DFT results

1. Cs1 Mg1 Sb1 in P6_3/mmc, no. 194: r²SCAN+rVV10 cell volume per atom 40 Å³/atom
2. Lu1 Te2 Tl1 in R-3m, no. 166: r²SCAN+rVV10 cell volume per atom 38 Å³/atom
3. NaCaAl4 in F-43m: DFT-r2SCAN cell volume per atom 21 Å³/atom
4. Al1 I6 Sb1 in C2/m, no. 12: r²SCAN+D4 cell volume per atom 44 Å³/atom [observed: volume = 43.04 Å³/atom (diffraction)]
5. B3 Li1 O5 in I-42d, no. 122: DFT-r2SCAN cell volume per atom 13 Å³/atom [observed: B3 Li1 O5 (Pna21): volume = 8.98 Å³/atom (173 K, diffraction)]
6. Ca1 H1 Rh1 Zn1 in P-6m2, no. 187: DFT-PBEsol cell volume per atom 15 Å³/atom
7. Co1 H6 K2 Tl1 in Fm-3m, no. 225: DFT-r2SCAN cell volume per atom 13 Å³/atom
8. H1 Sb1 Sr1 in P2_1/m, no. 11: r²SCAN+rVV10 cell volume per atom 26 Å³/atom
9. Ag1 Al1 Po2 in I-42d, no. 122: DFT-HSE06 cell volume per atom 34 Å³/atom
10. Br1 Cs1 I2 in Pnma, no. 62: DFT-r2SCAN cell volume per atom 45 Å³/atom
11. Hg1 In3 Pd4 in Im-3m, no. 229: DFT-r2SCAN cell volume per atom 17 Å³/atom
12. Na2ZnSnS4 in I-4: DFT-r2SCAN cell volume per atom 25 Å³/atom
13. BaSn4Te5 in I4/m: r²SCAN+rVV10 cell volume per atom 34 Å³/atom
14. Nb2 O7 Ti1 in Cm, no. 8: DFT-r2SCAN cell volume per atom 13 Å³/atom
15. MoTeSe in P-6m2: vdW-DF-cx cell volume per atom 22 Å³/atom
16. Al2 Ga3 Sc1 in P4mm, no. 99: DFT-r2SCAN cell volume per atom 17 Å³/atom
17. Li1 P1 S4 Zn1 in I-4, no. 82: r²SCAN+rVV10 cell volume per atom 21 Å³/atom [observed: volume = 20.96 Å³/atom (diffraction)]
18. As1 Na2 Pd1 in Cmcm, no. 63: r²SCAN+rVV10 cell volume per atom 21 Å³/atom
19. B7 Ru5 in P-6m2, no. 187: DFT-r2SCAN cell volume per atom 9 Å³/atom
20. In5 La3 Rh1 in P-62m, no. 189: DFT-PBEsol cell volume per atom 26 Å³/atom
21. LaPdSb in P63mc: r²SCAN+rVV10 cell volume per atom 25 Å³/atom
22. Cr2 S1 Se2 in C2/m, no. 12: DFT-r2SCAN cell volume per atom 20 Å³/atom
23. Li2 Mo1 O4 in C2/c, no. 15: r²SCAN+rVV10 cell volume per atom 10 Å³/atom [observed: Li2 Mo1 O4 (R-3): volume = 13.49 Å³/atom (150 K, diffraction)]
24. Ba1 C4 O4 in I4/mcm, no. 140: DFT-r2SCAN cell volume per atom 14 Å³/atom [observed: volume = 13.94 Å³/atom (diffraction)]
25. N4 Sc3 Ta1 in Pm-3m, no. 221: DFT-r2SCAN cell volume per atom 11 Å³/atom
26. Pb4 Te5 Zn1 in P3m1, no. 156: DFT-r2SCAN cell volume per atom 35 Å³/atom
27. Br3 Cu2 Ga3 Se4 in Pm, no. 6: r²SCAN+D4 cell volume per atom 28 Å³/atom
28. CoSbTe in P21/c: DFT-r2SCAN cell volume per atom 21 Å³/atom
29. NdRe2Si2 in Imma: DFT-r2SCAN cell volume per atom 18 Å³/atom
30. O5 Rb4 Sb2 in C2/m, no. 12: DFT-r2SCAN cell volume per atom 24 Å³/atom
31. MoRe3Al2B4 in Amm2: DFT-HSE06 cell volume per atom 10 Å³/atom
32. Cd1 F6 Hg2 Sn1 in Pnnm, no. 58: DFT-r2SCAN cell volume per atom 18 Å³/atom